Calculated properties

| Compound | Symmetry | Case | Functional | Remark | Result | observed |
|---|---|---|---|---|---|---|
| Ba₁₁CdTe₄O₂₄ | #88 | - | r2SCAN+rVV10 | - | modulus of rigidity 44 GPa; modulus of elasticity in tension 116 GPa | - |
| NaGa₃N₃H | #156 | (011̄1) face | DFT (r2SCAN) | may be polar | specific surface energy 1.7 J m⁻² | - |
| Sc₂HfB₆ | #166 | spin-orbit: if heavy | the Boltzmann equation for a metal (r2SCAN, scaled by Ziman's formula, with PBEsol's spin-orbit correction) | - | ρph(77 K) from Ziman's resistivity formula 0.35 μΩ cm | - |
| Mg3MoN4 | I-42m | - | hybrid DFT (HSE06) | - | calculated bandgap 3.7 eV | - |
| gallium(III) phosphide (GaP) | - | - | hybrid DFT (HSE06) | - | calculated smallest direct gap 2.72 eV; crystal density 4.09 g/cm³ | smallest direct gap = 2.78 eV (zincblende, 300 K, at zone centre), density = 4.14 g/cm³ (zincblende, 300 K) |
| zircon-type ZrSiO₄ | - | - | r2SCAN, at 300 K with vibrations | - | r2SCAN volume at room temperature including vibrational effects 11.02 A^3/atom | volume = 10.88 Å³/atom (diffraction) |
| NbZn₂ | #194 | - | DFT (r2SCAN) | - | average volume per atom 15 A^3/atom | - |
| CdAlSbSe | #160 | - | r2SCAN+rVV10 | - | modulus of rigidity 23 GPa; modulus of elasticity in tension 61 GPa | - |
| Ba2Th3N4 | P-3m1 | - | DFT (r2SCAN) | - | transparency bandwidth above the lowest plasmon energy 0.00 eV; hyperbolic bandwidth 0.00 eV; chroma in the L*a*b* color space 31; color coordinate L* 53; color coordinate a* 27; CIELAB b* 14 | - |
| Nb₁₉Ge₅ | #10 | (023) face | DFT (r2SCAN) | - | vacuum work function 3.8 eV | - |
| Fe₄CoPd | #156 | - | G₀W₀@PBEsol | - | excited-electron lifetime at 2 eV from one-shot GW on top of PBEsol 2.5 fs; electron λ_inel (2 eV, G₀W₀ on PBEsol) 0.9 nm; electron λ_inel (5 eV, G₀W₀ on PBEsol) 1.1 nm; G0W0/PBEsol hot-hole lifetime at 2 eV 3.9 fs; hole IMFP at 2 eV from PBEsol-based G0W0 0.5 nm; majority-to-minority electron IMFP ratio λ↑/λ↓ at 2 eV from G₀W₀ with a PBEsol starting point 31.5 | - |
| MgNb₆O₁₆ | #1 | NM calculation | DFT (r2SCAN) | - | average volume per atom 12 A^3/atom | - |